First-principles data

## Cd₁₀Hg₂SbSe₁₁ [#146]
HSE results
calculated largest spacing between adjacent energy levels near the Fermi level: 0.686 eV
calculated HOMO-LUMO gap: 0.000 eV

## Cu2CdSnTe4 [I-42m], Fe substituting for Cu, 25% Fe
HSE results
remark: doubtful: the moment doesn't fit the electron count, so bands are partly filled on this k-mesh
calculated largest spacing between adjacent energy levels near the Fermi level: 0.267 eV
calculated HOMO-LUMO gap: 0.000 eV
net spin magnetisation per cell: 3.249 μ_B
largest local spin magnetic moment μ_spin: 3.393 μ_B

## RuAgF6 [P-31c], Ir substituting for Ru, 1 in 6
r²SCAN+rVV10 results
remark: doubtful: the run may have ended in a false, metastable or unconverged electronic or spin state
calculated largest spacing between adjacent energy levels near the Fermi level: 0.377 eV
calculated HOMO-LUMO gap: 0.000 eV

## PdGeS₂Se [#12], sulfur-site phosphorus (2-fold site), 1-in-12 replacement
HSE results
calculated largest spacing between adjacent energy levels near the Fermi level: 1.396 eV
calculated HOMO-LUMO gap: 1.396 eV
net spin magnetisation per cell: 1 μ_B
largest local spin magnetic moment μ_spin: 0.369 μ_B

## PtS [P42/m], Re substituting for Pt (site 2 of 3), 1 in 16
DD-RSH-CAM results
calculated largest spacing between adjacent energy levels near the Fermi level: 0.540 eV
calculated HOMO-LUMO gap: 0.540 eV
net spin magnetisation per cell: 3 μ_B
largest local spin magnetic moment μ_spin: 1.961 μ_B
measured: undoped PtS (tetragonal, B17, P42/mmc): optical gap = 0.8 eV (polycrystal)

## Cu₂MnSiSe₄ [#121]
HSE results
calculated largest spacing between adjacent energy levels near the Fermi level: 1.822 eV
calculated HOMO-LUMO gap: 1.822 eV
largest local spin magnetic moment μ_spin: 4.529 μ_B

## SrHgO₂ [#166]
r²SCAN results
calculated largest spacing between adjacent energy levels near the Fermi level: 2.750 eV
calculated HOMO-LUMO gap: 2.750 eV

## In₂S₃ [#167], indium-site silver, 1-in-16 replacement
GW (G0W0 from r²SCAN) results
remark: doubtful
calculated largest spacing between adjacent energy levels near the Fermi level: 0.679 eV
calculated HOMO-LUMO gap: 0.679 eV
measured: undoped In2S3 (beta, tetragonal, I41/amd): band gap = 2.0 eV (single crystal, optical absorption)

## ZnAl₆SnN₈ [#111]
v2-sregTM results
calculated largest spacing between adjacent energy levels near the Fermi level: 2.120 eV
calculated HOMO-LUMO gap: 2.120 eV

## HgMnO3 [R-3], neutral Hg vacancy, 40-atom cell
r²SCAN+rVV10 results
calculated largest spacing between adjacent energy levels near the Fermi level: 1.322 eV
calculated HOMO-LUMO gap: 0.038 eV

## lithium niobate-type ZnGeO₃, oxygen-site sulfur, 1-in-24 replacement
HSE results
calculated largest spacing between adjacent energy levels near the Fermi level: 2.738 eV
calculated HOMO-LUMO gap: 2.738 eV

## Ni2GeO4 [Fd-3m], Nb substituting for Ge, 1 in 4
PBEsol+U results
calculated largest spacing between adjacent energy levels near the Fermi level: 2.535 eV
calculated HOMO-LUMO gap: 0.000 eV

## HSbS₂ [#2], neutral sulfur vacancy (next to 1 H), 32-atom simulation cell
LDA results
calculated largest spacing between adjacent energy levels near the Fermi level: 1.176 eV
calculated HOMO-LUMO gap: 1.176 eV

## KNaC₂ [#62], potassium-site strontium, 1-in-8 replacement
HSE results
calculated largest spacing between adjacent energy levels near the Fermi level: 4.309 eV
calculated HOMO-LUMO gap: 0.346 eV
net spin magnetisation per cell: 1 μ_B
largest local spin magnetic moment μ_spin: 0.117 μ_B

## NaSrRhF₆ [#149], neutral copper in an interstitial position, 27-atom simulation cell
HSE results
calculated largest spacing between adjacent energy levels near the Fermi level: 3.163 eV
calculated HOMO-LUMO gap: 3.163 eV
net spin magnetisation per cell: 1 μ_B
largest local spin magnetic moment μ_spin: 0.526 μ_B

## Lu₂Si₂O₇ [#12], lutetium-site manganese, 1-in-6 replacement
HSE results
calculated largest spacing between adjacent energy levels near the Fermi level: 3.114 eV
calculated HOMO-LUMO gap: 3.114 eV
net spin magnetisation per cell: 4 μ_B
largest local spin magnetic moment μ_spin: 3.580 μ_B
measured: undoped Lu2Si2O7 (C2/m): optical gap = 7.15 eV (10 K, exciton peak in synchrotron VUV luminescence excitation)

## In2Sb4Se4Te5, Ge substituting for Sb (site 3 of 4) in a sheet, 12.5% Ge
optB88-vdW results
calculated largest spacing between adjacent energy levels near the Fermi level: 0.426 eV
calculated HOMO-LUMO gap: 0.000 eV

## Cs₂OsO₂Cl₄ [#139], chlorine-site sulfur, dopant: S, 6.25%
optB88-vdW results
remark: doubtful
calculated largest spacing between adjacent energy levels near the Fermi level: 0.785 eV

## Ge15Si [Cm]
r²SCAN results
calculated largest spacing between adjacent energy levels near the Fermi level: 0.336 eV
calculated HOMO-LUMO gap: 0.336 eV

## W₃MoSe₃Te₅ [#156]
RS-DDH results
calculated largest spacing between adjacent energy levels near the Fermi level: 0.822 eV
calculated HOMO-LUMO gap: 0.822 eV

## Rb₂KTlI₄ [#10], neutral lithium in an interstitial position, 32-atom simulation cell
HSE results
calculated largest spacing between adjacent energy levels near the Fermi level: 2.849 eV
calculated HOMO-LUMO gap: 1.249 eV
net spin magnetisation per cell: 1 μ_B
largest local spin magnetic moment μ_spin: 0.226 μ_B

## Ge₇S₂Se₄Te [#8]
HSE results
calculated largest spacing between adjacent energy levels near the Fermi level: 0.358 eV
calculated HOMO-LUMO gap: 0.358 eV

## HfZrTiS₆ [#156]
HSE06+D3(BJ) results
calculated largest spacing between adjacent energy levels near the Fermi level: 1.192 eV
calculated HOMO-LUMO gap: 1.192 eV

## K2SrThS4 [P2/m]
MVS results
calculated largest spacing between adjacent energy levels near the Fermi level: 3.028 eV
calculated HOMO-LUMO gap: 3.028 eV